First-principles data

Q: What does the study of doping limits (r2SCAN+rVV10, against HSE06's band edges) give for Hg6GeS8 in P-42m?
A: The p-type Fermi-level pinning energy above the valence-band maximum is 0.73 eV and the n-type pinning energy below the CBM is -0.45 eV.

Q: What does r2SCAN+rVV10 give for Li2Ca2MgSn2Te6 in R3m?
A: The shear modulus is 25 GPa and the Young modulus is 62 GPa.

Q: What does DFT (r2SCAN) give for TmAgGe in P-62m?
A: The V/N is 19.9 A^3/atom.

Task: estimate the DFT (r2SCAN) result for a β-gallium sesquiselenide(021) slab in Cc.
Answer: surface formation energy 0.47 J m-2

Task: estimate the GLLB-SC result for Zn4TiGe2SiN8 in P2.
Answer: calculated energy gap at the GLLB-SC level 3.96 eV

Task: estimate the r2SCAN+rVV10 result for a 1T-titanium(IV) telluride(0001) slab in P-3m1.
Answer: WF 5.03 eV
In the lab, TiTe2 (1T-CdI2 type, P-3m1) shows a work function of 5.5 eV ((001) face, very-low-energy electron diffraction).

Task: estimate the DFT (r2SCAN) result for MgRu30Zn4Si in P-1.
Answer: shear modulus 136 GPa and Young modulus 349 GPa

Task: estimate the DFT (r2SCAN) result for Dy5Lu3Ir2In2 intermetallic in F-43m.
Answer: incompressibility 73 GPa